Computed values

At the HSEsol level, W3MoS8 (Imm2) (under biaxial strain of -3% in the (010) plane) shows a calculated bandgap of 1.59 eV. In the lab, Mo0.25W0.75S2 (alloy, P63/mmc) shows a band gap of 2.27 eV (1 layer, 300 K, scanning tunnelling spectroscopy).
At the LDA level, WPd8 (I4/mmm) shows a calculated bandgap of 0.00 eV.
At the HSE06 level, Mo3Ru3Ga2 (R3m) (under biaxial strain of +2% in the (0001) plane) shows a calculated bandgap of 0.00 eV.
At the MS-B86bl level, InGa2 (I4/mmm) (+1% uniaxial strain along [100]) shows a calculated bandgap of 0.00 eV.
At the vdW-DF-C09 level, Cd2AsN3 (Cmc21) shows a calculated bandgap of 0.37 eV.
At the optB88-vdW level, Ta3Nb2C5 (Immm) (biaxially strained by +2.25% in the (010) plane, cell otherwise fixed) shows a calculated bandgap of 0.00 eV.
According to B3LYP, Cd4S2SeTe (P-4m2) has a calculated bandgap of 1.60 eV.
At the r²SCAN+SOC level, dihafnium sulfide (P63/mmc) (+2.25% shear, axes [0001] and [11-20]) shows a calculated bandgap of 0.00 eV.
According to QSGW, Pd2TeSeO6 (Cm) has a calculated bandgap of 3.34 eV.
According to rMS-RPBEl, VWS3Se (R3m) has a calculated bandgap of 0.00 eV.
At the AM05 level, MgY2Ag (P4mm) shows a calculated bandgap of 0.00 eV.
At the HSE06 level, AuCu2Sn4 (C2/m) shows a calculated bandgap of 0.00 eV.
According to HSEsol, chromium disilicide (P4/mmm) (remark: not the ground state) has a calculated bandgap of 0.00 eV. Experiment gives CrSi2 (hexagonal C40, P6222) a band gap of 0.4 eV (quoted from earlier experiments).
According to WC, Cs2MgZnAg2S4 (C222) has a calculated bandgap of 2.11 eV.
According to HSE06, Sr3NiO (Pm-3m) has a calculated bandgap of 0.00 eV.
At the r2SCAN level, Ru6Co4CuNi (P3m1) shows a calculated bandgap of 0.00 eV.
At the LDA level, Mn2Ge (P63/mmc) (spin-polarized, FM) shows a calculated bandgap of 0.00 eV.
According to PBEsol, rocksalt thallium monochloride (biaxially strained by +2% in the (110) plane, cell otherwise fixed) has a calculated bandgap of 2.21 eV. Experimentally, unstrained TlCl (Pm-3m) has a band gap of 3.22 eV (indirect).
At the r2SCAN level, LaPtAs (I41md) shows a calculated bandgap of 0.00 eV.
At the sX-LDA level, Cs2HfBr5I (I4mm) shows a calculated bandgap of 3.30 eV.
At the HSE06 level, UAuSb2 (P4/nmm) (under biaxial strain of +2% in the (001) plane) shows a calculated bandgap of 0.00 eV.
At the M06-HF level, B6PAs3Sb2 (P3m1) shows a calculated bandgap of 4.95 eV.
At the r2SCAN level, PbNbNO2 (P4/mmm) shows a calculated bandgap of 0.25 eV.
At the HSE06 level, HfZr3Pt4Pd8 (I4/mmm) shows a calculated bandgap of 0.00 eV.
At the PBEsol level, Ag2InBi3 (Amm2) (biaxially strained by +1.5% in the (001) plane, cell otherwise fixed) shows a calculated bandgap of 0.00 eV.
According to HSE06, C4H7BrINO2 (Cc) has a calculated bandgap of 3.72 eV.
According to r²SCAN50, Pb4S2SeTe (R3m) has a calculated bandgap of 2.65 eV.
At the r²SCAN-L level, AlSiO3 (P-31m) (under biaxial strain of +0.5% in the (0001) plane) shows a calculated bandgap of 5.59 eV.
At the evGW0@PBEsol level, PdO2F2 (P-1) (at 0.5 GPa) shows a calculated bandgap of 2.78 eV.
At the HSE06 level, MoNbCN (C2/m) shows a calculated bandgap of 0.00 eV.
At the HSE06 level, rocksalt cadmium monosulfide (Fm-3m) (biaxially strained by +3.6% in the (111) plane, cell otherwise fixed) shows a calculated bandgap of 1.14 eV. In the lab, unstrained CdS (β) shows a band gap of 2.5 eV (single crystal).
According to OFR2, ZrCo3B2 (P6/mmm) has a calculated bandgap of 0.00 eV.